| Crystal | Space group | System | Method | Remark | net magnetic moment μ [Bohr magnetons per atom] | experiment |
|---|---|---|---|---|---|---|
| full-Heusler VMn2Si | - | - | BLYP | - | 0.24 | - |
| CrF3 (chromium(III) fluoride) | R-3c, rhombohedral | ferromagnetic | PBEsol+U | - | 0.75 | - |
| V3C2F | P-4m2, tetragonal | keeping the Ti3C2F lattice | GGA-PBEsol | - | 0.34 | - |
| Co3NiCu2 | Cm, monoclinic | under uniaxial strain of +2% in the [010] direction | GGA-PBE | - | 0.92 | - |
| CrZr2N3 | I4/mmm | - | WC | - | 0.44 | - |
| V3Co2NiSi3 | P3m1, trigonal | under uniaxial strain of +0.8% in the [1-100] direction | GGA-PBE | - | 0.08 | - |
| rutile vanadium dioxide | - | under 3 GPa | GGA-PBEsol | - | 0.33 | - |
| Hf2ZrCr2N5 | I4/mmm, tetragonal | keeping the Hf2ZrTi2N5 lattice | GGA-PBE | - | 0.54 | - |
| Ti4Fe2B | Fd-3m, cubic | - | GGA-PBE | - | 0.17 | - |
| VCl3 (vanadium(III) chloride) | - | sheet | HSE03 | not the ground state | 0.00 | - |
| Mn3Fe4Co | C2/m | - | GGA-PBE | - | 1.69 | - |
| Mn3CoF8 | P-4, tetragonal | - | PBE+U | - | 0.00 | - |
| TiMoS2Te2 | P-6m2, hexagonal | -1.5% biaxial strain parallel to (0001) | r2SCAN+rVV10 | - | 0.04 | - |
| LaLuNi2O6 | Imm2, orthorhombic | ferromagnetic | GGA-PBEsol | - | 0.06 | - |
| MnVSi2 | P2_1, monoclinic | under uniaxial strain of -2.4% in the [010] direction | GGA-PBEsol | - | 0.19 | - |
| In3FeO6 | Pc, monoclinic | - | PBE+U | - | 0.00 | - |
| RuCo3GeSi3 | R3, rhombohedral | under 7.5 GPa | GGA-PBE | - | 0.12 | - |
| MnTe | R-3m | - | r²SCAN | - | 0.00 | - |
| MgMnTe2 | Pmn2_1, orthorhombic | - | vdW-DF | not the ground state | 1.25 | - |
| PbRu2SnO6 | P4/mmm, tetragonal | - | LDA | doubtful | 0.00 | - |
| Cs4Mg3MnF12 | R-3m, rhombohedral | - | r²SCAN | - | 0.25 | - |
| BaMn2As2O10 | Fddd, orthorhombic | - | r²SCAN | - | 0.40 | - |
| FeCoB2 | P2_1/m, monoclinic | -1.6% biaxial strain parallel to (001) | GGA-PBE | - | 0.28 | - |
| Re2S3Te | P3m1 | on the lattice of W2S3Te | rSCAN | - | 0.13 | - |
| NiH2O2 | - | sheet | HSE06 | - | 0.40 | - |
| BiRuFe2O6 | R3, rhombohedral | - | GGA-PBE | - | 0.10 | - |
| AuFeOS | Cmme, orthorhombic | keeping the AuFeOSe lattice | r²SCAN | - | 0.00 | - |
| FeCo2Ni | Cmmm, orthorhombic | -1.5% (001) biaxial strain, out-of-plane dimension fixed | LDA | - | 1.64 | - |
| Mn3Co3S8 | R-3m, rhombohedral | +2.4% (0001) biaxial strain, out-of-plane dimension fixed | GGA-PBE | - | 0.44 | - |
| Co2TlF6 | P1, triclinic | - | PBE+U | - | 0.00 | - |
| KCrSe2 | R-3m | +1.5% biaxial strain in the (0001) plane | GGA-PBE | - | 0.75 | unstrained KCrSe2 (R-3m): saturation moment per atom = 0.6825 μB (in a saturating field, 2 K, vibrating-sample magnetometry) |
| Co2PdFe | P2_1/m, monoclinic | - | r²SCAN | - | 1.72 | - |